Computed values

Calculations on triclinic Be1 Mg13 P28 Si1 Sn13 in P1 with r2SCANh yield a calculated energy band gap of 2.36 eV.
Calculations on tetragonal Cu1 Mg4 O12 V3 in I-42d with an optimally tuned hybrid with spin-orbit coupling yield a calculated energy band gap of 3.84 eV.
With DFT-HSE06, we obtain for tetragonal Au1 In1 Te2 in P-4m2 a calculated energy band gap of 0.00 eV.
Calculations on tetragonal Ba3 Hg1 Na2 Po2 Te2 in P4/nmm with DFT-HSE06 yield a calculated energy band gap of 1.55 eV.
Calculations on triclinic Lu4 O12 Sn3 in P-1 with DFT-HSE06 yield a calculated energy band gap of 4.38 eV.
With DFT-HSE06, we obtain for triclinic Ni3 P40 Si19 Zn18 in P1 a calculated energy band gap of 0.61 eV.
With DFT-HSE06, we obtain for garnet-type Na3Sc2V3O12 a calculated energy band gap of 4.80 eV.
Calculations on rhombohedral F6 Pd1 Sr1 in R-3 with DFT-HSE06 yield a calculated energy band gap of 4.52 eV.
Calculations on monoclinic B9 C3 N8 in C2/m with DFT-HSE06 yield a calculated energy band gap of 1.18 eV.
Calculations on trigonal I36 O14 Pb19 Ru1 Ti6 in P3 with DFT-HSE06 yield a calculated energy band gap of 2.23 eV.
Calculations on tetragonal Ba1 K1 O6 Sb1 Zr1 in P4/nmm with DFT-HSE06 yield a calculated energy band gap of 5.01 eV.
With HSE06 with spin-orbit coupling, we obtain for stannite Cu2CdGeSe4 a calculated energy band gap of 0.78 eV. Experimentally, it has a band gap of 1.2 eV (tetragonal stannite, single crystal, 300 K, optical absorption).
Calculations on tetragonal ordered Sn0.5Si0.5Se2 in I-4 with DFT-HSE06 yield a calculated energy band gap of 2.43 eV.
With DFT-HSE06, we obtain for monoclinic Ge1 Sr1 in P21/c a calculated energy band gap of 0.61 eV.
With DFT-r2SCAN, we obtain for SnGe3O8 in P-421m a calculated energy band gap of 2.11 eV.
Calculations on orthorhombic Li2 Se3 Si1 in Cmc21 with DFT-HSE06 yield a calculated energy band gap of 3.28 eV.